Calculated properties

formula & space group & case & theory & remark & result & experiment \\
\hline
lithium nickel oxide & P2$_1$/c, no. 14 & double counting: following, kelvin: 600 & PBEsol+DMFT at 600 K, paramagnetic & - & DMFT band gap in the paramagnetic phase 0.0 eV; largest long-lived local moment along one axis in paramagnetic DMFT 1.0 μB; largest equal-time local moment along one axis in DMFT 1.36 μB & LiNiO2 (R-3m): band gap 0.4 eV (powder) \\
AlNiO$_2$ & R$\bar{3}$m, no. 166 & - & r2SCAN+U & - & average volume per atom 10 Å³/atom & - \\
Ag$_2$MgNd & Fm$\bar{3}$m, no. 225 & - & DFT-PBE & 4f levels left out & calculated energy gap 0.0 eV & - \\
Cd2V2O7 & P-31m & - & r2SCAN+U & - & calculated min. direct gap 3.20 eV & - \\
Au$_4$SiO$_4$ & P4$_2$/nmc, no. 137 & - & DFT (r2SCAN) & - & E$_{form}$ -0.8 eV/atom & - \\
Fe$_7$O$_9$F$_3$ & P1, no. 1 & - & r2SCAN+U & - & average volume per atom 10 Å³/atom & - \\
Mg3SiS4Br2 & Pnma & - & hybrid DFT (HSE06) & - & calculated min. direct gap 4.90 eV & - \\
LuTlSe$_2$ & R$\bar{3}$m, no. 166 & - & HSEsol & - & calculated energy gap 1.4 eV & - \\